First-principles data

rhombohedral MnBi2Te4 (space group #166), [11-20] axis strained uniaxially by -1.5%
functional: PBE+D3(BJ)
cell volume per atom: 30 Å³ per atom
measured: unstrained MnBi2Te4 (R-3m): volume = 31.69 Å³/atom (diffraction)

Mg2Zn2Si4P3N5 (space group P1), -2% uniaxial strain along [100]
functional: PBE
cell volume per atom: 14 Å³ per atom

Ni3Pd (space group Pmmn), no spin
functional: PBE
cell volume per atom: 12 Å³ per atom

rock-salt ZrC
functional: r2SCAN+rVV10
cell volume per atom: 13 Å³ per atom
measured: volume = 12.98 Å³/atom (298 K, diffraction)

HfZrTaNb2N5 (space group Imm2)
functional: PBE
cell volume per atom: 11 Å³ per atom

Zr3Ti3In2C2 (space group P-4m2), +1.5% biaxial strain in the (001) plane
functional: MACE-MPA-0 (machine-learned potential)
cell volume per atom: 18 Å³ per atom

hexagonal HfReS2Se2 (space group #187), under biaxial strain of +1.2% in the (0001) plane
functional: rev-vdW-DF2
cell volume per atom: 22 Å³ per atom

monoclinic HfO2
functional: PBE
cell volume per atom: 12 Å³ per atom
measured: volume = 11.53 Å³/atom (diffraction)

orthorhombic In3Sn (space group #65)
functional: r2SCAN
cell volume per atom: 27 Å³ per atom

trigonal MgZn3O4 (space group #156), [0001] axis strained uniaxially by -1%
functional: PBEsol
cell volume per atom: 12 Å³ per atom

wurtzite MgTe, under biaxial strain of +2% in the (11-20) plane
functional: PET-MAD-S 1.6 (machine-learned potential)
cell volume per atom: 35 Å³ per atom
measured: unstrained MgTe (P63mc): volume = 33.00 Å³/atom (diffraction)

trigonal W3ReS5Se3 (space group #156)
functional: r2SCAN+D3(BJ)-ATM
cell volume per atom: 19 Å³ per atom

trigonal Ge7Si (space group #156), under biaxial strain of -1% in the (0001) plane
functional: GFN1-xTB (tight binding)
cell volume per atom: 24 Å³ per atom

orthorhombic MoAg (space group #65)
functional: MACE-MPA-0 (machine-learned potential)
cell volume per atom: 17 Å³ per atom

monoclinic CaBaHfZrO6 (space group #6), [100] axis strained uniaxially by +3%
functional: SevenNet-0+D3(BJ) (machine-learned potential)
cell volume per atom: 15 Å³ per atom

rhombohedral PbCO3 (space group #160)
functional: PBEsol
cell volume per atom: 13 Å³ per atom
measured: PbCO3 (Pnma): volume = 13.54 Å³/atom (diffraction)

zinc-blende HgSe
functional: PBE+D3
cell volume per atom: 29 Å³ per atom
measured: volume = 28.15 Å³/atom (diffraction)

monoclinic HfZr2Ti3N6 (space group #8), under biaxial strain of +3% in the (001) plane
functional: PBEsol
cell volume per atom: 11 Å³ per atom

cubic LuBr2 (space group #225)
functional: PBEsol
cell volume per atom: 26 Å³ per atom

monoclinic Cr2F5 (space group #15), AFM, alternating (001) planes
functional: vdW-DF2
cell volume per atom: 13 Å³ per atom
measured: Cr2F5 (C2/c): volume = 12.85 Å³/atom (diffraction)

α-BiI, initialized in form 2 of C2/m
functional: PBE+D3(BJ)
cell volume per atom: 39 Å³ per atom
measured: volume = 39.31 Å³/atom (diffraction)

cubic CaMgSc4Se8 (space group #216)
functional: PET-OMat-S (machine-learned potential)
cell volume per atom: 27 Å³ per atom

tetragonal SnSi3Ge4 (space group #115), [001] axis strained uniaxially by +1.6%
functional: PBE
cell volume per atom: 24 Å³ per atom

rhombohedral NiTiO3 (space group #161)
functional: PBEsol
cell volume per atom: 10 Å³ per atom
measured: NiTiO3 (R-3): volume = 10.08 Å³/atom (diffraction)